Calculated properties

Within r2SCAN, Pd₃Y₂Zn (space group No. 123) (+2% biaxial strain in the (001) plane) (remark: doubtful: the k-mesh, or the interpolation on it, may be too coarse) is found to have a cell parameter a of 3.502 Å, a unit cell dimension c of 9.500 Å, an average nearest-neighbor distance ⟨d_NN⟩ of 2.863 Å, a minimum distance from Pd to its nearest neighbors of 2.682 Å, a d_max from Pd to its first coordination shell of 3.024 Å and a strain perpendicular to the (001) plane of -1.575 %. Within PET-OMat-S (machine-learned potential), Sc2MnRuCo4C2 (space group I4/mmm) is found to have a cell volume per atom of 11.6 Å^3/atom. Rb3SbF6 (space group R3) was studied in r2SCAN, where its cell volume per atom equals 20.4 Å^3/atom. Ag₂CuNTe₄ (space group No. 112) was studied in HSEsol, where its calculated band-gap energy equals 0.00 eV. MgBe3Se4 (space group P-43m) (+3% biaxial strain in the (001) plane) was studied in GFN1-xTB (tight binding), where its cell volume per atom equals 19.2 Å^3/atom. Hf2Se5S (space group Pm) was studied in r2SCAN+D3(BJ), where its E_f equals -1.23 eV atom⁻¹. Cd₆S₄SeTe (space group No. 8) was studied in PET-OMat-S (machine-learned potential), where its shear modulus (VRH average) equals 15.59 GPa, its E_VRH equals 42.13 GPa, its Poisson's ratio (Voigt–Reuss–Hill average) equals 0.351, its v_L (polycrystal) equals 3.715 km s⁻¹, its aggregate shear-wave velocity V_S equals 1.778 km s⁻¹ and its Θ_D (elastic) equals 195.3 K. Within r2SCAN, CsUO3Br (space group P21/m) (+3% uniaxial strain along [010]) is found to have a d_max from Br to its first coordination shell of 3.163 Å and an average strain perpendicular to the loading direction of -0.772 %. Within r2SCAN, Hg₂Mg₂Te₅Zn (space group No. 119) (+2% biaxial strain in the (001) plane) is found to have an orientationally averaged effective hole mass (harmonic average) of 0.238 mₑ, a strain energy per atom of 3.377 meV atom⁻¹ and an average in-plane normal stress (+ tensile, − compressive) of 0.808 GPa. Within PBEsol, CoReSi (space group No. 189) is found to have a density of states N(E) averaged over approximately E_F ± 0.2 eV of 0.861 states/eV per atom. fcc Ar (space group Fm-3m) was studied in LDA (remark: doubtful), where its orientationally averaged effective hole mass (harmonic average) equals 3.281 mₑ. Measurements on unstrained CuScS2 (P3m1) find a smallest direct gap of 2.3 eV (optical absorption). CuScS2 (space group P-4m2) (on the lattice of CuInS2) was studied in PBEsol, where its calculated smallest direct gap equals 1.629 eV. C₇H₅P (space group No. 7) (+1% uniaxial strain along [010], other dimensions held) was studied in rVV10, where its calculated smallest direct gap equals 3.045 eV. Within SOGGA, C16H12N8Te2 (space group P-1) is found to have a calculated smallest direct gap of 1.880 eV. Within r2SCAN, InSr (space group No. 166) (started as R-3m) is found to have a Θ_D (elastic) of 182.8 K. Within LDA, Al₂CrGe (space group No. 139) is found to have a calculated band-gap energy of 0.00 eV.